DFT results

DFT-PBE gives CdMgSTe in R3m, no. 160 ((10-10) plane strained biaxially by +3%, remaining dimensions unchanged) (remark: doubtful) a static dielectric constant κ of 10.6.
DFT-PBE gives LuYO3 in P3m1 a ΔE<sub>f</sub> of -3.49 eV atom⁻¹.
MACE-MPA-0 (machine-learned potential) gives copper gallium diselenide in P6<sub>3</sub>/mmc, no. 194 ((0001) biaxial strain, ε = -1.5%) an average volume per atom of 22.8 A^3/atom. Experimentally, unstrained CuGaSe2 (I-42d) has a volume of 21.76 Å³/atom (293 K, diffraction).
PBE0@PBE predicts that HfZrO<sub>3</sub>S in Pmm2, no. 25 has a calculated bandgap energy of 3.55 eV.
PBE+D4 predicts that Al<sub>2</sub>NAs in P3m1, no. 156 has a ΔE<sub>f</sub> of -0.44 eV atom⁻¹.
PBE+D3(BJ) gives Li<sub>6</sub>NBr<sub>3</sub> in Fm-3m, no. 225 (remark: doubtful: it includes the strain energy of another functional's geometry) an energy relative to the I4/m phase of 35.47 meV per atom.
DFT-PBE gives Ga<sub>4</sub>AlAs<sub>3</sub>Sb<sub>2</sub> in Cm, no. 8 an average volume per atom of 26.1 A^3/atom.
TPSS gives KLiBi<sub>2</sub>O<sub>6</sub> in R32, no. 155 (remark: doubtful: the gap is so narrow that the bands may be inverted) a conduction-band effective mass of 0.94 m0.
DFT (LDA) gives ScCuSTe in Pmm2 a calculated bandgap energy of 0.00 eV.
DFT-PBEsol predicts that TiSn<sub>3</sub>O<sub>8</sub> in Fmm2, no. 42 (under an applied pressure of 3 GPa) has an a of 6.234 Å, a unit-cell parameter b of 14.78 Å, a c of 13.85 Å, a density of 2.769 g cm⁻³ and a mean nearest-neighbour (NN) spacing of 1.853 Å.
DFT-PBEsol gives PbB<sub>2</sub>SnO<sub>6</sub> in R-3, no. 148 a directional harmonic mean hole mass ⟨1/m<sub>h</sub>*⟩⁻¹ of 1.719 m0.
DFT-HSE06 gives Sr<sub>2</sub>BiNbO<sub>6</sub> in Pmm2, no. 25 a calculated bandgap energy of 2.27 eV.
DFT-PBE predicts that SnSiO<sub>4</sub> in P-3m1, no. 164 (remark: doubtful) has a directional harmonic mean hole mass ⟨1/m<sub>h</sub>*⟩⁻¹ of 2.466 m0.
DFT-PBEsol predicts that Ge<sub>3</sub>P<sub>4</sub> in P31c, no. 159 has a ΔE<sub>f</sub> of 0.14 eV atom⁻¹.
PBEsol+D3(BJ) predicts that MgZn3Se4 in P3m1 (+4.5% biaxial strain in the (0001) plane) has a calculated bandgap energy of 1.19 eV.
DFT (LDA) predicts that lanthanum hexaboride in Pm-3m, no. 221 (under an applied pressure of 5 GPa) has a mean density of states in a window of roughly ±0.2 eV centred on E<sub>F</sub> of 0.125 states/eV per atom.